DFT results

[DFT-PBEsol] tetragonal Zn6STe5 (space group P-4m2, no. 115): V/N = 26.3 Å^3/atom
[HSE06@PBE] trigonal Pb2SnI6 (space group P-3m1, no. 164), -1.5% biaxial strain in the (0001) plane: calculated energy gap = 2.52 eV
[DFT-PBE] antifluorite Na2Se (space group Fm-3m), -1% uniaxial strain along [001]: strain energy = 0.430 meV/atom, uniaxial stress σ (positive in tension) = -0.381 GPa
[WC] trigonal SnSi5C3Ge3 (space group P3m1, no. 156): mean density of states in a window of roughly ±0.4 eV centred on EF = 0.127 states/eV per atom
[DFT-r2SCAN] trigonal CuCdScO3 (space group P3m1, no. 156): E_form = -1.93 eV/atom
[DFT-PBEsol] orthorhombic VO2 (space group Pnma, no. 62): V/N = 15.6 Å^3/atom [experiment: VO2 (P21/c): volume = 9.84 Å³/atom (diffraction)]
[DFT-PBEsol] tetragonal Mn2AgZn (space group P4/mmm, no. 123): D_calc = 8.334 g/cm³, average distance from each atom to its closest neighbor = 2.644 Å, lattice parameter along the a axis = 2.740 Å, c-axis length = 7.512 Å, average distance from the Ag site to its 14 nearest neighbors = 2.913 Å
[vdW-DF-C09] orthorhombic Rb2Se3 (space group Cmc21, no. 36), -1.5% uniaxial strain along [010]: hole eff. mass (directional harmonic avg.) = 1.239 m0, strain energy = 0.543 meV/atom, uniaxial stress σ (positive in tension) = -0.377 GPa
[DFT-PBE] InY6Li (space group P-6m2): V/N = 29.4 Å^3/atom
[DFT-PBE] hexagonal TaNbC2 (space group P-6m2, no. 187): mean density of states in a window of roughly ±0.2 eV centred on EF = 0.457 states/eV per atom, ⟨vF⟩ = 5.808 10⁵ m/s
[SevenNet-l3i5 (machine-learned potential)] rhombohedral MgCdSnGeO6 (space group R3, no. 146): bulk modulus = 135 GPa
[SevenNet-l3i5 (machine-learned potential)] monoclinic TlAlH4 (space group C2/c, no. 15) (remark: without LO-TO splitting): highest Γ-point phonon frequency = 1652 cm-1
[DFT-r2SCAN] tetragonal HfTiO4 (space group P-4m2, no. 115), at 3 GPa (remark: doubtful): effective mass of electrons = 1.17 m0
[DFT (LDA)] NaAu2Ag2P4 (space group P-3m1): mean density of states in a window of roughly ±0.2 eV centred on EF = 0.403 states/eV per atom
[DFT-PBE] SiGe (space group Amm2) (remark: without LO-TO splitting): highest Γ-point phonon frequency = 458 cm-1 [experiment: Si0.5Ge0.5 (diamond-type random alloy, Fd-3m): highest zone-centre phonon = 490 cm⁻¹ (film, 300 K, Raman scattering)]
[DFT-PBE] monoclinic FeCl2 (space group C2/m, no. 12), on the lattice of MnCl2: largest atomic spin magnetic moment = 3.393 μ_B [experiment: unstrained FeCl2 (hexagonal, R-3m): ordered moment = 4.4 μB (for Fe, neutron diffraction)]
[SevenNet-0+D3(BJ) (machine-learned potential)] tetragonal Ba4CdO5 (space group I4/mmm, no. 139): V/N = 20.0 Å^3/atom
[revPBE+D3(BJ)] Cu2GaAlO4 (space group P-3m1), +1% uniaxial strain along [0001]: calculated energy gap = 1.20 eV [experiment: unstrained CuAl0.5Ga0.5O2 (alloy, R-3m): band gap = 2.84 eV (optical absorption)]
[DFT-PBE] orthorhombic LiC (space group Immm, no. 71) (remark: without LO-TO splitting): highest Γ-point phonon frequency = 1882 cm-1 [experiment: highest zone-centre phonon = 1872 cm⁻¹ (powder, Raman at room temperature)]
[PET-OMat-S (machine-learned potential)] trigonal RuPtNiSi6 (space group P3m1, no. 156): shear modulus (VRH average) = 32.36 GPa, VRH Young's modulus = 90.45 GPa, C11 = 188.2 GPa, C12 = 116.6 GPa, C13 = 129.2 GPa, C33 = 200.2 GPa
[MEAM (force field)] Pt2Mo-type VNi2 (space group Immm), +2% uniaxial strain along [100]: lowest ω_opt(Γ) (< 0 if imaginary) = 215.7 cm-1
[rev-vdW-DF2] monoclinic W2Mo2SeTe7 (space group Pm, no. 6): mean density of states in a window of roughly ±0.4 eV centred on EF = 0.306 states/eV per atom
[DFT-PBEsol] LiCaCrF6 (space group P-31c), +2.25% shear strain between [1-100] and [0001]: average distance from each atom to its closest neighbor = 1.954 Å, shortest Li–neighbor distance in the first coordination shell = 2.003 Å, maximum distance from Li to its first-shell neighbors = 2.031 Å
[LAK] orthorhombic Pb2SbVO6 (space group Amm2, no. 38), +2% uniaxial strain along [010], other dimensions held (remark: doubtful: the cells may be in different spin or electronic states, so their differences needn't come from the stated change): net magnetization = 0.15 μB per atom
[DFT-PBEsol] rhombohedral HgZnSSe (space group R3m, no. 160): lattice parameter along the a axis = 4.033 Å, c-axis length = 20.28 Å, D_calc = 6.575 g/cm³, average distance from each atom to its closest neighbor = 2.442 Å, shortest Se–neighbor distance in the first coordination shell = 2.433 Å, maximum distance from Se to its first-shell neighbors = 2.613 Å
[GFN1-xTB (tight binding)] trigonal SiC (space group P3m1, no. 156): V/N = 11.8 Å^3/atom [experiment: SiC (R3m): volume = 10.33 Å³/atom (diffraction)]
[PET-MAD-S 1.6 (machine-learned potential)] MgSnSSe (space group R3m): E_form = -0.95 eV/atom
[MACE-MPA-0 (machine-learned potential)] tetragonal HfGeO4 (space group P-4m2, no. 115): lowest ω_opt(Γ) (< 0 if imaginary) = 37.36 cm-1
[DFT-PBEsol] CsRbGe2Cl6 (space group Pm), -0.8% uniaxial strain along [100]: effective mass of electrons = 1.11 m0
[SCAN] RuCoSi4 (space group R-3m) (remark: doubtful: it includes the strain energy of another functional's geometry): E_form = -0.34 eV/atom
[PW91] rock-salt LuS: mean density of states in a window of roughly ±0.2 eV centred on EF = 0.423 states/eV per atom, ⟨vF⟩ = 9.366 10⁵ m/s
[HSE06@PBE] hexagonal Ga2SeS (space group P63mc, no. 186), +1.5% biaxial strain in the (0001) plane: calculated direct gap Eg,dir = 1.620 eV